Simulation summary

crystal & space group & system & method & remark & result & experimental value \\
\hline
IrZrSb & F-43m, #216 & - & r²SCAN+rVV10 & - & calculated VBM–CBM gap 1.68 eV & optical gap = 1.9 eV (diffuse reflectance) \\
ZnBeAsI & Pna2_1, #33 & - & hybrid DFT (HSE06) & - & calculated lowest direct bandgap 3.06 eV; calculated electronic band gap E_g with SOC included 2.81 eV & - \\
TlSr16Hf7O32 & P2/m & - & DFT (r2SCAN) & the magnetic order is undecided & largest atom-resolved magnetic moment 0.23 μ_B; μ_0M 0.01 T; absolute value of the spin polarization at E_F 99 %; ferromagnetic stabilization energy relative to the lowest competing magnetic order 0.0 meV per magnetic atom & - \\
RaB2O4 & Pnnm, #58 & (110) facet & r²SCAN+rVV10 & - & specific surface energy 0.67 J m-2 & - \\
alpha-Mo2HfO8 & - & - & r²SCAN+U & - & G-modulus 19 GPa; Young modulus 44 GPa & - \\
Au2CaTe2 & I4_1/amd, #141 & - & r²SCAN+rVV10 & - & magnetic moment per atom 0.00 μB/atom & - \\
Al6InCu7O14 & P6_3/m, #176 & (11-20) facet & DFT (r2SCAN) & - & specific surface energy 1.15 J m-2 & - \\
Al6Mo7B28 & P6/m, #175 & - & DFT (r2SCAN) & - & volume 8.7 A^3/atom & - \\